Computed values

- KNb2Se4 (Pmm2): r2SCAN meta-GGA net magnetization 0.09 Bohr magnetons per atom
- Nb$_5$Ge$_3$ (I4/mcm, no. 140), (101) surface: RPBE E$_{ad}$ of H using RPBE -0.99 eV, E$_{ad}$ of N using RPBE -2.15 eV, DFT-RPBE ΔΔE_ads(H − N) 1.17 eV
- RbCoS$_2$ (R$\bar{3}$m, no. 166), (10$\bar{1}$1) surface, NM calculation: r2SCAN+rVV10 E$_{surf}$ 0.51 J/m^2
- NdIrGe$_2$ (Immm, no. 71): r2SCAN meta-GGA (remark: 4f moments left out) net magnetization 0.00 Bohr magnetons per atom
- CaThCu$_2$Si$_2$ (P$\bar{3}$m1, no. 164), (01$\bar{1}$2) surface: r2SCAN meta-GGA E$_{surf}$ 1.17 J/m^2
- BaNi$_2$Si$_2$ (I4/mmm, no. 139): r2SCAN+rVV10 average volume per atom 19.2 Å3/atom; vs experiment: BaNi2Si2 (Cmcm): volume 19.70 Å³/atom (diffraction)
- LiMgCl3 (C2/m): r2SCAN+rVV10 average volume per atom 20.1 Å3/atom
- YBi$_2$O$_4$I (P4/mmm, no. 123), lead on the bismuth site: r2SCAN, against HSE06's band edges depth of the impurity acceptor level above the top of the valence band 0.40 eV, deepest defect transition level, from the nearer of the VBM and CBM 0.40 eV
- Si: silicon with 2 B added and 3 Si removed, in charge state −2, structure 4db6c8: PBEsol E − E$_{start}$ -0.38 eV
- CsRu$_2$P$_2$ (I4/mmm, no. 139): DFT (PBE) density ρ 5.65 g/cm^3, atomisation energy per atom 4.88 eV per atom, total DOS at the Fermi energy 0.50 per eV per atom
- KLiMoO$_4$ (Cc, no. 9): r2SCAN meta-GGA net magnetization 0.00 Bohr magnetons per atom
- PbTiO$_4$ (P$\bar{4}$2$_1$m, no. 113), (110) surface: G0W0@r2SCAN, with the vacuum from r2SCAN IP (G0W0) 8.08 eV, depth of the G0W0 quasiparticle conduction band edge below the vacuum level 5.86 eV
- Ti$_2$Cd$_3$ (P$\bar{3}$m1, no. 164): r2SCAN+rVV10 net magnetization 0.00 Bohr magnetons per atom
- NaHf3Pd4Pt (P4/nmm), (001) surface: r2SCAN+rVV10 E$_{surf}$ 0.23 J/m^2
- Al$_2$TeO$_6$ (P4$_2$/mnm, no. 136): r2SCAN+rVV10 net magnetization 0.00 Bohr magnetons per atom
- Ru$_2$Rh$_2$Ga$_3$Sn$_2$ (Cmmm, no. 65): r2SCAN meta-GGA average volume per atom 15.7 Å3/atom